Computed values

DFT (PBE) run on ZnSn2CuO4 (P4mm) finished: density = 5.432 g/cm³, mean distance to the nearest neighbour = 2.094 Å, lattice constant a = 3.869 Å, lattice constant c = 8.789 Å, mean distance from the Cu site to its 2 nearest neighbours = 2.041 Å
DFT (PBE) run on La2FeAlO6 (I4/m), biaxial ε∥ = +1.5%, (110) plane (remark: doubtful: the cells may be in different spin or electronic states, so their differences needn't come from the stated change) finished: density = 6.403 g/cm³, mean distance to the nearest neighbour = 2.046 Å, shortest distance from Fe to its first shell of neighbours = 2.021 Å, longest distance from Fe to its first shell of neighbours = 2.046 Å, strain normal to the (110) plane = 0.527 %
DFT (PBE) run on CaMgRb2F6 (Fm-3m), +0.5% axial strain in the [001] direction finished: density = 3.614 g/cm³, mean distance to the nearest neighbour = 2.264 Å, shortest distance from F to its first shell of neighbours = 2.036 Å, longest distance from F to its first shell of neighbours = 2.281 Å, mean transverse strain = -0.109 %
DFT-LDA run on BeAl (Pm-3m) finished: density = 2.521 g/cm³, mean distance to the nearest neighbour = 2.488 Å, lattice constant a = 2.873 Å, shortest distance from Al to another atom = 2.488 Å
DFT (PBEsol) run on InGaBSb3 (P3m1) finished: density = 5.796 g/cm³, mean distance to the nearest neighbour = 2.497 Å, lattice constant a = 4.194 Å, lattice constant c = 10.55 Å, mean distance from the Sb site to its first shell of neighbours = 2.558 Å
rev-vdW-DF2 run on Ca3SnCl8 (P3m1) finished: density = 2.584 g/cm³, mean distance to the nearest neighbour = 2.777 Å, lattice constant a = 4.115 Å, lattice constant c = 22.90 Å, mean distance from the Cl site to its 3 nearest neighbours = 2.778 Å
DFT (PBEsol) run on KCdAs (P4/nmm) finished: density = 4.656 g/cm³, mean distance to the nearest neighbour = 2.989 Å, lattice constant a = 4.521 Å, lattice constant c = 7.903 Å, mean distance from the Cd site to its 4 nearest neighbours = 2.792 Å
PBE+D3(BJ) run on WC-type molybdenum mononitride (P-6m2) finished: density = 9.149 g/cm³, mean distance to the nearest neighbour = 2.173 Å, lattice constant a = 2.849 Å, lattice constant c = 2.838 Å, shortest distance from Mo to another atom = 2.173 Å; vs measured: a = 2.87, c = 2.81 Å (Bh); MoN (hexagonal): density = 9.2 g/cm³ (298 K)
r2SCAN meta-GGA run on Ga6PAs5 (Cm) finished: density = 5.111 g/cm³, mean distance to the nearest neighbour = 2.423 Å, lattice constant a = 17.33 Å, lattice constant b = 3.984 Å, lattice constant c = 7.969 Å, β of the conventional cell = 103.3 °
DFT (PBE) run on ScFe6Ge6 (P6/mmm), alternating spin-up and spin-down (0001) planes finished: density = 7.574 g/cm³, mean distance to the nearest neighbour = 2.524 Å
r2SCAN meta-GGA run on zinc-blende ZnS finished: density = 4.135 g/cm³, mean distance to the nearest neighbour = 2.334 Å, lattice constant a = 5.389 Å, shortest distance from Zn to another atom = 2.334 Å; vs measured: density = 4.088 g/cm³ (cubic, single crystal, 298 K), a = 5.43 Å (zinc blende)
DFT (PBE) run on MgCdSSe (Pmm2) finished: density = 3.900 g/cm³, mean distance to the nearest neighbour = 2.535 Å, lattice constant a = 4.212 Å, lattice constant b = 4.229 Å, lattice constant c = 5.922 Å, mean distance from the Cd site to its 4 nearest neighbours = 2.624 Å
DFT (PBEsol) run on InAlSe3 (C2/m) finished: density = 5.252 g/cm³, mean distance to the nearest neighbour = 2.542 Å, lattice constant a = 16.34 Å, lattice constant b = 3.930 Å, lattice constant c = 7.647 Å, β of the conventional cell = 102.8 °
DFT (PBE) run on PdIrAl4 (P4/mmm) finished: density = 6.418 g/cm³, mean distance to the nearest neighbour = 2.568 Å, lattice constant a = 4.328 Å, lattice constant c = 5.617 Å, mean distance from the Ir site to its 8 nearest neighbours = 2.563 Å
PBE+D3(BJ) run on ordered W0.25Mo0.75S2 (P63/mmc) finished: density = 5.822 g/cm³, mean distance to the nearest neighbour = 2.399 Å, lattice constant a = 6.300 Å, lattice constant c = 12.08 Å
DFT (PBEsol) run on IrCu (Cmmm) finished: density = 16.07 g/cm³, mean distance to the nearest neighbour = 2.564 Å, lattice constant a = 2.666 Å, lattice constant b = 4.528 Å, lattice constant c = 4.381 Å, mean distance from the Ir site to its 14 nearest neighbours = 2.764 Å
r2SCAN meta-GGA run on In2GaN2Sb (Imm2) finished: density = 6.532 g/cm³, mean distance to the nearest neighbour = 2.155 Å, lattice constant a = 3.767 Å, lattice constant b = 10.98 Å, lattice constant c = 5.518 Å, mean distance from the N site to its 4 nearest neighbours = 2.167 Å
r2SCAN meta-GGA run on ordered Ta0.5Nb0.5P (Pmm2), Pmm2 configuration, 12% heteroatomic pairs finished: density = 8.800 g/cm³, mean distance to the nearest neighbour = 2.532 Å, lattice constant a = 3.329 Å, lattice constant b = 3.329 Å, lattice constant c = 22.87 Å
DFT (PBE) run on Sc2ZrN2S2 (P-6m2) finished: density = 3.783 g/cm³, mean distance to the nearest neighbour = 2.366 Å, lattice constant a = 3.499 Å, lattice constant c = 11.31 Å, mean distance from the Sc site to its 7 nearest neighbours = 2.560 Å
DFT (PBEsol) run on SnSi2 (I4/mmm) finished: density = 5.128 g/cm³, mean distance to the nearest neighbour = 2.667 Å, lattice constant a = 3.335 Å, lattice constant c = 10.18 Å, shortest distance from Sn to another atom = 2.978 Å
PBE+D3(BJ) run on ordered TiS0.5Se1.5 (P3m1) finished: density = 4.942 g/cm³, mean distance to the nearest neighbour = 2.514 Å, lattice constant a = 3.414 Å, lattice constant c = 12.14 Å, mean distance from the Ti site to its 6 nearest neighbours = 2.528 Å
DFT (PBE) run on Ba2TiWO6 (P4/mmm) finished: density = 7.540 g/cm³, mean distance to the nearest neighbour = 2.177 Å, lattice constant a = 4.040 Å, lattice constant c = 8.129 Å, mean distance from the W site to its 6 nearest neighbours = 2.019 Å
DFT (PBE) run on MoSn2 (P6422) finished: density = 9.269 g/cm³, mean distance to the nearest neighbour = 2.917 Å, lattice constant a = 5.253 Å, lattice constant c = 7.497 Å, mean distance from the Mo site to its 10 nearest neighbours = 2.986 Å
DFT (PBE) run on body-centered cubic elemental potassium finished: density = 0.881 g/cm³; vs measured: density = 862 kg/m³ (293 K)
PBE+D3(BJ) run on HgGaO2 (P4mm) finished: density = 8.473 g/cm³, mean distance to the nearest neighbour = 2.067 Å, lattice constant a = 3.785 Å, lattice constant c = 4.136 Å, mean distance from the Hg site to its 4 nearest neighbours = 2.497 Å
r2SCAN meta-GGA run on Al3Ge2 (P4/mbm) finished: density = 4.307 g/cm³, mean distance to the nearest neighbour = 2.693 Å, lattice constant a = 7.668 Å, lattice constant c = 2.967 Å, mean distance from the Al site to its first shell of neighbours = 2.747 Å
DFT-LDA run on Bi2RuAlO6 (I4/m) finished: density = 9.603 g/cm³, mean distance to the nearest neighbour = 2.002 Å, lattice constant a = 5.341 Å, lattice constant c = 7.784 Å, mean distance from the Ru site to its 6 nearest neighbours = 2.002 Å
DFT (PBE) run on dicesium selenide (P63/mmc) finished: density = 4.385 g/cm³, mean distance to the nearest neighbour = 3.684 Å, lattice constant a = 6.059 Å, lattice constant c = 8.215 Å, mean distance from the Se site to its 3 nearest neighbours = 3.498 Å; vs measured: Cs2Se (phase not stated): density = 4.39 g/cm³ (pycnometric)
DFT (PBE) run on ordered Ga0.5Al0.5N (P3m1) finished: density = 4.621 g/cm³, mean distance to the nearest neighbour = 1.922 Å, lattice constant a = 3.172 Å, lattice constant c = 5.143 Å, shortest distance from Ga to another atom = 1.951 Å
DFT (PBE) run on BaCaFeNbO6 (F-43m) (remark: not the ground state) finished: density = 5.371 g/cm³, mean distance to the nearest neighbour = 2.168 Å, lattice constant a = 8.052 Å, mean distance from the Ba site to its 12 nearest neighbours = 2.847 Å
DFT (PBEsol) run on CaSrBi (Imm2) finished: density = 5.311 g/cm³, mean distance to the nearest neighbour = 3.308 Å, lattice constant a = 4.899 Å, lattice constant b = 4.945 Å, lattice constant c = 17.38 Å, mean distance from the Ca site to its first shell of neighbours = 3.462 Å
r2SCAN meta-GGA run on B2 ZnLa finished: density = 6.408 g/cm³, mean distance to the nearest neighbour = 3.252 Å, lattice constant a = 3.755 Å, mean distance from the Zn site to its 8 nearest neighbours = 3.252 Å; vs measured: a = 3.76 Å (diffraction)